DFT results

Task: estimate the PET-MAD-S 1.6 (machine-learned potential) result for Mo$_2$As$_3$ in C2/m, no. 12 (+0.8% biaxial strain in the (001) plane).
Answer: volume 18.0 Å³/atom

Q: What does hybrid DFT (HSE06) give for Cu$_3$Te$_6$BrCl$_2$ in P1, no. 1 (on the lattice of Au3Te6BrCl2)?
A: The density of states within about 0.4 eV of the Fermi level is 0.205 states/eV per atom.

When unstrained CdSe (P63mc) is measured, the volume is 28.05 Å³/atom (diffraction).
Q: What does DFT-PBEsol give for CdSe in P4$_2$/mnm, no. 136 (+3% biaxial strain in the (100) plane)?
A: The volume is 29.3 Å³/atom.

Q: What does DFT (LDA) give for Zn$_2$Sc$_2$S$_2$Se$_3$ in P$\bar{3}$m1, no. 164 (on the lattice of Zn2Al2S2Se3)?
A: The calculated band gap is 0.29 eV.

Task: estimate the WC result for MgGeZnSe$_3$ in P3m1, no. 156 (at 1 GPa).
Answer: volume 20.5 Å³/atom

Q: What does SCAN+rVV10 give for Ca$_2$Ir$_2$Al in Immm, no. 71?
A: The calculated band gap is 0.00 eV.

In experiments on TiO2 (I41/amd), the volume is 11.37 Å³/atom (298 K, diffraction).
Q: What does hybrid DFT (HSE06) give for anatase TiO$_2$ in I4$_1$/amd, no. 141?
A: The volume is 11.3 Å³/atom.

Q: What does MACE-MPA-0 (machine-learned potential) give for MgY in Pm$\bar{3}$m, no. 221 (on the lattice of MgLa)?
A: The longitudinal speed of sound in a polycrystal is 4.367 km/s, the transverse speed of sound in a polycrystal is 2.704 km/s and the elastic Debye temperature is 282.1 K.

Task: estimate the hybrid DFT (HSE06) result for CdZn$_2$O$_3$ in P3m1, no. 156 (+1.5% biaxial strain in the (10-10) plane).
Answer: calculated smallest direct gap 1.085 eV

Task: estimate the MACE-MPA-0 (machine-learned potential) result for chalcopyrite CdSnAs2 in I-42d (+1% uniaxial strain along [100]).
Answer: volume 29.4 Å³/atom

Q: What does hybrid DFT (HSE06) give for AgCo$_2$GaTe$_4$ in I$\bar{4}$2m, no. 121 (remark: not the ground state; doubtful)?
A: The calculated band gap is 0.00 eV.

Experiment gives unstrained C5H4N2O2 (P21/m) a volume of 10.17 Å³/atom (293 K, diffraction).
Q: What does r2SCAN+D3(BJ) give for C$_5$H$_4$N$_2$O$_2$ in P2$_1$/m, no. 11 (-1% uniaxial strain along [010])?
A: The volume is 9.4 Å³/atom.

Task: estimate the DFT (r2SCAN) result for HfTa$_2$NiSi$_4$ in Pmm2, no. 25 (at 3 GPa).
Answer: volume 14.8 Å³/atom

Experiment gives Kr (solid, Fm-3m) an electron mass of 0.5 m_e (from Wannier series of methyl iodide impurity, impurity absorption spectra).
Q: What does r2SCAN+D3(BJ) give for Kr in Fm$\bar{3}$m, no. 225?
A: The mean electron mass is 0.47 m_e.

Task: estimate the DFT-PBEsol result for Hf3Nb2C3N2 in I4/mmm (remark: without LO-TO splitting).
Answer: top optical phonon 648 cm-1

Q: What does DFT (LDA) give for BaVI$_4$ in P2/m, no. 10 (spins parallel)?
A: The largest spin moment on one atom is 2.739 μB.